Computed values

- InLa<sub>4</sub>SbS<sub>9</sub> (P4<sub>1</sub>2<sub>1</sub>2): revPBE+D3 a 10.122 angstrom, length of lattice vector c 28.079 angstrom; vs measured: a = 10.273, c = 28.312 Å (293 K, diffraction)
- ulexite (NaCaB<sub>5</sub>O<sub>6</sub>(OH)<sub>6</sub>·5H<sub>2</sub>O): PBEsol stiffness matrix element C33 73.1 GPa, stiffness matrix element C44 21.7 GPa, stiffness matrix element C66 19.9 GPa
- Fe2B2O5 (P-1): MS2 calculated bandgap energy 1.2 eV; vs measured: band gap 3.6 eV (absorption edge from diffuse reflectance)
- tetrahedrite Cu<sub>12</sub>Sb<sub>4</sub>S<sub>13</sub>: PBE+D3 net spin moment 0.0 μB per atom